compound  space group  system  method  remark  result  experiment
SrYO  C2/m  (100) surface  r²SCAN+rVV10  -  surface energy per unit area 0.50 J/m^2  -
GaInAg2Te4  I-4  -  r2SCAN  -  r2SCAN electronic dielectric constant 9.87  -
TaGe(112) slab  Cmcm  -  r2SCAN  -  surface energy per unit area 0.83 J/m^2  -
PbZr3O  Cmcm  interstitial B  r2SCAN  with one O atom pushed out of its site  effective volume of one added boron atom 14.4 Å³  -
Cr2V3  I4/mmm  -  r2SCAN  -  G 58 GPa; tensile modulus 156 GPa  -
Ir8MgCu8Sr15O48  P1  -  PBEsol  -  volume per atom 12.1 Å3/atom  -
V2Mg3O8  Cmce  substitutional Cu impurity at the Mg site  r²SCAN, against HSE06's band edges  -  donor energy level below the bottom of the conduction band 3.54 eV; defect acceptor level above the valence band edge 3.14 eV; deepest defect level measured from the nearest band edge 1.82 eV; defect luminescence band maximum 2.59 eV; classical capture barrier height in the configuration coordinate diagram 3.05 eV  -
In8CrP7F48  P1  -  r2SCAN  -  theoretical density 3.65 g/cc; energy above the convex hull of competing phases 83 meV per atom; cohesive energy per atom 4.00 eV/atom  -
InAg5Mg4  R-3m  -  r2SCAN  -  E_f -0.19 eV/atom  -
KMgAsO4  R-3  -  r2SCAN  -  crystal elongation from the Wulff construction 1; particle flatness (Wulff model) 3.012; area fraction of the dominant facet family in the Wulff shape 62 %; Wulff-averaged surface energy 0.38 J/m^2; E_form (5 nm NP) -2.096 eV/atom; particle sphericity from the Wulff construction 0.71  -
IrNi2  Cmcm  -  PBEsol  -  net spin moment 0.00 μ_B/atom  -
Y2Ni2In  Cmmm  -  r²SCAN+rVV10  -  G 41 GPa; tensile modulus 106 GPa  -
Al4CdAs4Se  R3m  -  HSE06 with spin-orbit coupling where it matters, averaged at 300 K, over all directions  -  ⟨mh*⟩ (HSE06) 0.64 m_e  -
Mn7F16  P-1  -  r²SCAN+U, with faces that a learned potential relaxed and DFT didn't  -  E_form of a 5 nm particle from MLFF-relaxed slabs not re-relaxed in DFT -2.814 eV/atom  -
DyBa2SbO6  Fm-3m  -  r2SCAN  -  depth of the hole polaron level 1.51 eV; EST(h⁺) 0.37 eV  -
Bi2Zr2O7  Fd-3m  -  r2SCAN  -  volume per atom 14.0 Å3/atom  -
C15 Co2Zr  Fd-3m  -  r2SCAN  -  volume per atom 14.0 Å3/atom  volume 13.89 Å³/atom (diffraction)
Sc17Ru9Hg9  P4mm  -  a learned potential, on a structure that the potential relaxed and DFT didn't  -  mean atomic volume of the structure optimised with a machine-learned potential and not with DFT 18.76 Å3/atom; E_f (MLIP energy and geometry, not DFT-relaxed) -0.565 eV/atom; energy relative to competing phases from a machine-learning potential, on a geometry optimized with the potential but not with DFT 63 meV per atom  -
Mn7Ba24SiO40  I-4m2  -  r²SCAN+U  -  volume per atom 17.2 Å3/atom  -
AgCsO  I4/mmm  -  HSE06  -  net spin moment 0.00 μ_B/atom  -
HfSe2S  P2_1/m  -  r²SCAN+rVV10  -  E_f -1.27 eV/atom  -
Zn3P2S8  C2  -  r2SCAN  -  bulk modulus K 27 GPa  -
Co16Hf6Ge7(311) slab  Fm-3m  -  r2SCAN  -  surface energy per unit area 2.32 J/m^2  -
CaTlCl3  Pnma  -  r²SCAN+rVV10  -  volume per atom 28.4 Å3/atom  -